Simulation summary

crystal  space group  system  functional  remark  result  measured
Ni2SiO4  Fd-3m  Bi substituting for Si, 1 in 4  LDA  doubtful: the moment doesn't fit the electron count, so bands are partly filled on this k-mesh  net spin magnetisation per cell 15.83 μB; largest on-site spin moment 1.504 μB  -
SiO2  Cc  (010) surface, 4.4 Å film  HSE06@PBE  -  computed Eg^dir 7.249 eV  bulk SiO2 (P42/mnm): optical gap 8.75 eV (single crystal, 290 K, optical absorption threshold)
Ga3AlAs2PSb  Pm  -  GFN1-xTB (tight binding)  -  Hill shear modulus 29.02 GPa; Young's modulus E in the Hill approximation 75.23 GPa; ω_max(Γ) of the simulation cell 365.2 1/cm; E_mix (ref. Ga3AlAs3Sb and Ga3AlP3Sb, both Pmm2) -7.543 meV/atom  -
Hf3Nb5C8  #38  -  PBE  -  formation enthalpy -0.8 eV per atom  -